TlGa2(BO3)3 [P-62c] was studied in r2SCAN+rVV10, where its net spin moment equals 0.0 μB/atom.

Within r2SCAN, the (01-12) surface of Nd15Al16O48 [R32] is found to have a specific surface energy of 1.4 J m-2.

Tl13Sb5O2 [P-1] was studied in r2SCAN+rVV10, where its shear modulus G equals 9 GPa and its E equals 24 GPa.

Within HSE06, BaLu2S4 [Pnma] is found to have a theoretical VBM–CBM gap of 2.6 eV.

Within HSE06, Nd2GaAlO6 [P21/c] (remark: 4f moments left out) is found to have a net spin moment of 0.0 μB/atom.

Within r2SCAN, a Ti2TaC2N(10-18) slab [P63/mmc] is found to have a workfunction of 4.0 eV.

La2MgSnO6 [P21/c] was studied in PBE0, where its formation energy equals -2.9 eV per atom.

Mg3ZnInSbTe4 [Cm] was studied in HSE06, where its formation energy equals -0.8 eV per atom.

Fe2RhBO6 [P212121] was studied in r2SCAN+U, where its volume equals 10 Å3/atom.

MnNbO5 [P4/n] was studied in r2SCAN+rVV10, where its D_calc equals 4.35 g/cm^3, its energy relative to competing phases equals 193 meV atom⁻¹ and its atomization energy per atom equals 5.66 eV per atom.

Within r2SCAN+rVV10, HgBe2Te3 [Pmn21] is found to have a net spin moment of 0.0 μB/atom.

Within r2SCAN+rVV10, Li2Te [Pnma] is found to have a volume of 21 Å3/atom. In experiments on Li2Te (Fm-3m), the volume is 22.93 Å³/atom (diffraction).